C8H10O5 (P21): theory against experiment

Volume
- experiment: 8.77 Å³/atom (123 K, diffraction)
- calculated, r2SCAN+rVV10: 8.24 Å³/atom